Calculations on Ba2YAg5S6 in C2/m (-0.5% biaxial strain in the (010) plane) with PBEsol yield an ε(0) of 15.4. With rigid-ion Morse (force field), we obtain for Ba2Sc2O5 in P4/mmm a min. optical phonon freq. at Γ (imag. as negative) of 84.71 cm^-1. Calculations on MgYNO in P4/mmm with MACE-MPA-0 (machine-learned potential) yield an average volume per atom of 12.7 Å³ per atom. With r2SCAN+SOC, we obtain for Ag6Zn in C2/m (remark: doubtful: it includes the strain energy of another functional's geometry) a formation energy per atom of 0.00 eV per atom. With MACE-MPA-0 (machine-learned potential), we obtain for W3MoSi2C6 in P3m1 (remark: without LO-TO splitting) a top zone-centre optical mode of 675 cm^-1. With r²SCAN, we obtain for ordered Sc0.75Al0.25N in C2/m (+1.5% equibiaxial strain in (001)) a maximum distance from N to its first-shell neighbors of 2.287 angstrom and an out-of-plane strain normal to (001) of -0.893 %. Calculations on CsMg2Cd2Bi3 in P4mm with PET-OMat-S (machine-learned potential) yield an average volume per atom of 35.4 Å³ per atom. With HSE06, we obtain for Cs3Cu3As2 in R-3m an orientationally averaged effective hole mass (harmonic average) of 0.887 m_0. With PET-OMAD-S (machine-learned potential), we obtain for RuCuAl6 in Cmmm a bulk modulus K of 99 GPa. With r2SCAN+rVV10, we obtain for BiSbSe2Te in P21/m (P = 3 GPa) a calculated Eg^dir of 0.548 eV. Experiment gives BiSbSe2Te (alloy, R-3m) at ambient pressure a band gap of 0.16 eV (300 K, onset of infrared transmittance). Calculations on PdTeBr2 in P21/m with PBEsol (remark: doubtful: the gap is so narrow that the bands may be inverted) yield an average electron effective mass of 0.45 m_0. With DD-r2SCANH, we obtain for Cs2TlInI4 in P2/m a calculated Eg^dir of 4.410 eV.